Simulation summary

compound & symmetry & case & functional & remark & computed band gap [eV] & measured \\
\hline
Li2TaNbO6 & R3, no. 146 & - & RPBE & - & 4.14 & - \\
alpha-LiAlO2 & R-3m, no. 166 & ε_[0001] = -0.5%, uniaxial & GW (G₀W₀@PBE) & - & 8.96 & - \\
W2MnB2 & P4/mbm, no. 127 & - & DFT (r2SCAN) & - & 0.00 & - \\
Y2VN2O2 & P-6m2, no. 187 & pressure: 2.5 GPa & DFT-PBE & - & 0.00 & - \\
MoTa3O8 & Cm & at 6 GPa & rev-vdW-DF2 & - & 0.00 & - \\
CuPF4 & Cmmm & at 8 GPa & optB88-vdW & - & 0.00 & - \\
cubic perovskite KMgF3 & Pm-3m & +1% biaxial strain in the (110) plane & HSE06@PBE & - & 9.08 & - \\
cubic YSn3 & - & ε_[111] = -1.2%, uniaxial & DFT (r2SCAN) & - & 0.00 & - \\
ordered Si0.5Ge0.5 & Pmma, no. 51 & -2.4% (100) biaxial strain & DFT-PBE & - & 0.16 & Si0.5Ge0.5 (alloy, amorphous): optical gap = 1.43 eV (film, hydrogenated a-Si,Ge:H, about 50 at.% Ge, magnetron sputtered, Tauc plot) \\
Mg2Mn3AlSe8 & R-3m & +1% biaxial strain in the (11-20) plane & DFT-PBEsol & - & 0.00 & - \\
LaMnAu2 & P4/mmm, no. 123 & +1% (001) biaxial strain & DFT-PBEsol & - & 0.00 & - \\
Cs2Ge2Cl3Br3 & Cm & at 1 GPa & HSE06@PBE & - & 0.94 & - \\
Si2GeN4 & P21/m, no. 11 & -2.4% (100) biaxial strain & HSE06@PBE & - & 5.41 & - \\
ordered W0.5Mo0.5S2 & P-6m2, no. 187 & - & DFT (LDA) & - & 0.75 & W0.5Mo0.5S2 (alloy, P63/mmc): band gap = 1.4 eV (photoluminescence at ambient conditions) \\
ordered Ga0.5Al0.5Sb & P3m1, no. 156 & - & PBE+D3+SOC & doubtful: the gap is so narrow that the bands may be crossed or inverted & 0.03 & - \\
PdTe2 & P63/mmc, no. 194 & - & vdW-DF-cx & - & 0.00 & PdTe2 (C6, P-3m1): band gap = 0 eV (a metal, no gap) \\
ordered PbSe0.25Te0.75 & R-3m, no. 166 & - & DFT-PBEsol & - & 0.63 & - \\
Na4AgInH8 & Cmmm, no. 65 & - & WC & doubtful: it relaxed to a cell whose proportions differ from the given one's by over 8% & 0.00 & - \\
W2SSeTe2 & P3m1, no. 156 & - & DFT (LDA) & - & 0.45 & - \\
hexagonal BN & - & ε_biax = +3% in the (0001) plane, all other strains zero & HSE06@PBE & - & 4.52 & unstrained BN (hexagonal, P63/mmc): band gap = 6.4 eV (approximate) \\
ZrNb3Si4 & Pmmm, no. 47 & - & DFT-PBE & - & 0.00 & - \\
PdPt2Co3O6 & C2/m & +2.4% biaxial strain in the (001) plane & DFT-PBEsol & - & 0.00 & - \\
SrPbRu2O6 & Pmn21, no. 31 & - & DFT (r2SCAN) & - & 0.00 & - \\
TiV2NbO8 & Pmmm & - & DFT (LDA) & - & 0.00 & - \\